Simulation summary

According to r²SCAN+U, F₅NbOV (space group P1) has a ρ of 4.01 g cm⁻³.
At the GGA-PBE level, H₂MgMnO₄ (space group C2/m) shows an enthalpy of formation of -1.73 eV atom⁻¹.
At the r2SCAN meta-GGA level, Ca₅CdPb₃ (space group P6₃/mcm) shows a ρ of 5.71 g cm⁻³, an E_hull (compound itself excluded from the hull) of 36 meV per atom, a cohesive energy of the solid of 2.83 eV atom⁻¹ and a density of states at the Fermi level of 0.67 per eV per atom.
According to HSE06 hybrid DFT, Na2MgCl4 (space group Pbam) has a computed energy band gap of 6.40 eV.
According to r2SCAN meta-GGA, 2H-BaMnO₃ (space group P6₃/mmc) has an average volume per atom of 13.6 Å3/atom. Experimentally, it has a volume of 13.54 Å³/atom (diffraction).
At the r²SCAN+rVV10 level, BaF₅ISn₂ (space group Pmma) shows a ρ of 5.53 g cm⁻³, an E_hull (compound itself excluded from the hull) of -20 meV per atom and a cohesive energy of the solid of 4.45 eV atom⁻¹.
According to r2SCAN meta-GGA, Tl3Fe3O3(AsO4)2 (space group C2) has a maximum local magnetic moment of 3.69 μB, a volume magnetization μ0M of 0.00 T and an energy by which FM order is favored over the best competing order of -257 meV per magnetic atom.
At the r2SCAN meta-GGA level, Fe₂K₂O₅Pd (space group R32) shows a computed energy band gap of 1.33 eV.
At the GGA-PBE level, BPt₃Th (space group P4mm) shows a total magnetic moment per atom of 0.00 μB per atom.
According to r2SCAN meta-GGA, V2O4·H2O (space group Fmm2) has an enthalpy of formation of -1.96 eV atom⁻¹.
At the r²SCAN+rVV10 level, MnVO(PO4) (space group C2/c) shows a ρ of 4.17 g cm⁻³, an E_hull (compound itself excluded from the hull) of 18 meV per atom and a cohesive energy of the solid of 5.74 eV atom⁻¹.
According to r²SCAN+U, Li₂MnO₃ (space group Cmc2₁) has an enthalpy of formation of -2.17 eV atom⁻¹. In experiments on Li2MnO3 (C2/m), the formation enthalpy is -1230 kJ/mol (powder, quoted experimental value).
At the HSE06+D3 level, Bi₂PbSe₄ (space group R3̄m) shows a total magnetic moment per atom of 0.00 μB per atom.
At the r2SCAN meta-GGA level, CuNi2TeO6 (space group P-1) shows an enthalpy of formation of -1.06 eV atom⁻¹.
At the HSEsol level, Br₅Cs₄Rb (space group R3̄m) shows a computed Eg (direct) of 5.55 eV, a ρ of 4.50 g cm⁻³ and an E_hull (compound itself excluded from the hull) of 15 meV per atom.
At the r2SCAN meta-GGA level, CeMo₄O₁₃ (space group Cmm2) shows a computed energy band gap of 0.00 eV.